{"formula": "KMgAs(11-20)", "sg": "P6_3mc", "case": "8.9 Å slab", "xc": "revTPSS", "electron affinity [eV]": 1.85}
{"formula": "Hf4PtS8TeSe", "case": "two-dimensional crystal", "xc": "r2SCAN+rVV10", "electron affinity [eV]": 4.97}
{"formula": "ε-indium monoselenide", "sg": "P-6m2", "case": "two-dimensional crystal, 1L", "xc": "PBE+D3", "electron affinity [eV]": 4.42, "measured": "InSe (layered, R3m): electron affinity = 4.45 eV (few layers)"}
{"formula": "orthorhombic strontium stannate(001)", "sg": "Pnma", "case": "8.7 Å slab", "xc": "DFT-PBE", "electron affinity [eV]": 4.64}
{"formula": "ordered GeS0.5Se0.5", "sg": "P2_1/m", "case": "two-dimensional crystal, thickness of 2 layers", "xc": "optB88-vdW", "electron affinity [eV]": 3.66}
{"formula": "Bi2O2Se", "sg": "I4/mmm", "case": "(101) surface, 7.3 Å film", "xc": "DFT (LDA)", "electron affinity [eV]": 3.25}
{"formula": "ordered InAs0.6Sb0.4(11-20)", "sg": "R3m", "case": "6.6 Å slab", "xc": "PBE+D3(BJ)", "electron affinity [eV]": 4.46}
{"formula": "α-SnO", "sg": "P4/nmm", "case": "sheet, 2 layers", "xc": "optB88-vdW", "electron affinity [eV]": 3.10, "measured": "SnO (P4/nmm): electron affinity = 3.8 eV (printed film about 4 nm thick, UPS)"}
{"formula": "wurtzite indium phosphide(11-20)", "case": "14.7 Å slab", "xc": "HSE06@PBE", "electron affinity [eV]": 3.98, "measured": "InP (F-43m): electron affinity = 4.35 eV"}
{"formula": "cubic potassium hexafluorosilicate(110)", "case": "11.5 Å slab", "xc": "DFT-PBEsol", "electron affinity [eV]": 1.38}
{"formula": "cesium hexachlorogermanate (Cs2GeCl6)", "sg": "Fm-3m", "case": "(111) slab, 11.4 Å slab", "xc": "DFT-PBE", "electron affinity [eV]": 4.17}
{"formula": "boron nitride (BN)", "sg": "Fmm2", "case": "two-dimensional crystal, thickness of 3 layers", "xc": "WC", "electron affinity [eV]": 2.08, "measured": "BN (cubic, F-43m): electron affinity = -0.3 eV"}
{"formula": "ordered Sc0.75Al0.25N(010)", "sg": "C2/m", "case": "7.8 Å slab", "xc": "HSEsol", "electron affinity [eV]": 2.34}
{"formula": "In2AlP2As(11-20)", "sg": "P3m1", "case": "4.2 Å slab", "xc": "DFT (LDA)", "electron affinity [eV]": 3.88}
{"formula": "anatase-type zirconia(110)", "case": "5.7 Å slab", "xc": "HSE06@PBE", "electron affinity [eV]": 2.13, "measured": "ZrO2 (phase not stated): electron affinity = 2.07 eV"}
{"formula": "ordered Ge0.25Si0.75(11-20)", "sg": "P3m1", "case": "H-terminated 15.6 Å slab", "xc": "DFT-PBEsol", "electron affinity [eV]": 3.59}
{"formula": "GeSi2N4(010)", "sg": "P2_1/m", "case": "5.9 Å slab", "xc": "HSE06@PBE", "electron affinity [eV]": 4.20}
{"formula": "Ge3H", "case": "two-dimensional crystal, chlorine replacing the outermost hydrogen", "xc": "DFT (LDA)", "electron affinity [eV]": 5.68}
{"formula": "hafnium oxide (HfO2)", "sg": "P4_2/nmc", "case": "(100) slab, 9.0 Å slab", "xc": "DFT-PBE", "electron affinity [eV]": 1.94, "measured": "HfO2 (phase not stated): electron affinity = 2.5 eV"}
{"formula": "Al4GeO8(001)", "sg": "C2/m", "case": "22.7 Å slab", "xc": "LAK", "electron affinity [eV]": 3.92}
{"formula": "GeSb2SeTe3", "sg": "R3m", "case": "two-dimensional crystal, 1L", "xc": "DFT (LDA)", "remark": "doubtful", "electron affinity [eV]": 4.32}
{"formula": "ordered Ga0.4In0.6As(11-20)", "sg": "R3m", "case": "4.2 Å slab", "xc": "DFT-PBEsol", "electron affinity [eV]": 3.69}
{"formula": "NaSnN(11-20)", "sg": "P6_3mc", "case": "10.0 Å slab", "xc": "vdW-DF-C09", "electron affinity [eV]": 2.49}
{"formula": "cuprite (cuprous oxide)", "case": "(111) slab, 7.3 Å slab", "xc": "DFT-PBEsol", "electron affinity [eV]": 4.26, "measured": "Cu2O (cuprite, Pn-3m): electron affinity = 3.2 eV"}
{"formula": "orthorhombic bismuth trifluoride(010)", "case": "10.8 Å slab", "xc": "DFT-PBEsol", "electron affinity [eV]": 3.74}
{"formula": "chalcopyrite CuInSe2", "sg": "I-42d", "case": "(110) surface, 4.1 Å film", "xc": "DFT-PBEsol", "electron affinity [eV]": 4.03, "measured": "CuInSe2 (chalcopyrite, I-42d): electron affinity = 4.58 eV (300 K)"}
{"formula": "tungsten disulfide (WS2)", "sg": "P6_3/mmc", "case": "two-dimensional crystal, thickness of 2 layers", "xc": "PBE+D3(BJ)", "electron affinity [eV]": 3.91, "measured": "WS2 (R3m): electron affinity = 3.62 eV (film, 1 layer, inverse photoemission with UPS)"}
{"formula": "1T-hafnium diselenide", "case": "two-dimensional crystal, thickness of 4 layers", "xc": "PBE0@PBE", "electron affinity [eV]": 4.46}
{"formula": "Ga2Al3As5", "sg": "Cm", "case": "(11-20) surface, 8.0 Å film", "xc": "DFT (LDA)", "electron affinity [eV]": 4.35}
{"formula": "silver diphosphide (AgP2)", "sg": "P2_1/c", "case": "(100) slab, 11.3 Å slab", "xc": "PBE+D3", "electron affinity [eV]": 2.72}
{"formula": "In2SeS", "sg": "R3m", "case": "sheet, 4 layers", "xc": "HSE06@PBE", "remark": "doubtful", "electron affinity [eV]": 5.03}
{"formula": "MgSiN2", "sg": "P3m1", "case": "(11-20) surface, 6.2 Å film", "xc": "DFT-PBE", "electron affinity [eV]": 3.13}